First-principles data

At the HSE06 level, ScSeBr (space group Pmmn) shows a calculated direct band gap of 2.41 eV.
At the HSE06 level, RbCu2TaS4 (space group Ama2) shows a calculated direct band gap of 3.17 eV, a volumetric mass density of 4.25 g/cm3 and a ΔE vs. competing phases of -10 meV per atom.
Experiment gives Mo2TeSe3 (alloy, P63/mmc) an optical gap of 1.42 eV (1 layer, photoluminescence peak). At the HSE06 level, Mo2TeSe3 (space group P3m1) shows a calculated direct band gap of 1.46 eV.
As measured, Lu2SiO5 (C2/c) has an optical gap of 6.6 eV (8 K). According to HSE06, X2-LSO has a calculated direct band gap of 6.25 eV and a calculated energy gap including spin-orbit interaction of 6.24 eV.
According to r2SCANh, MgCdO2 (space group Pna21) has a calculated direct band gap of 2.70 eV, a volumetric mass density of 5.10 g/cm3 and a ΔE vs. competing phases of 94 meV per atom.
According to r2SCAN0, Ca3CdO4 (space group Cmmm) has a calculated direct band gap of 5.75 eV, a volumetric mass density of 4.61 g/cm3 and a ΔE vs. competing phases of 2 meV per atom.
According to HSE06, MgIn2Te4 (magnesium indium telluride) (space group I-4) has a calculated direct band gap of 2.03 eV and a calculated energy gap including spin-orbit interaction of 1.72 eV.
At the HSE06 level, Ba3PbCl4F4 (space group P4mm) shows a calculated direct band gap of 6.17 eV.
According to r2SCAN, LuSbO4 (space group P21/c) has a calculated direct band gap of 3.19 eV.
According to HSE06, ZnIn2TeSe3 (space group P2/m) has a calculated direct band gap of 1.48 eV.
According to HSE06, NdBO3 (neodymium orthoborate) (space group Pnma) (remark: 4f levels left out) has a calculated direct band gap of 6.42 eV.
At the HSE06 level, SrVSe3 (space group P21) shows a calculated direct band gap of 0.98 eV.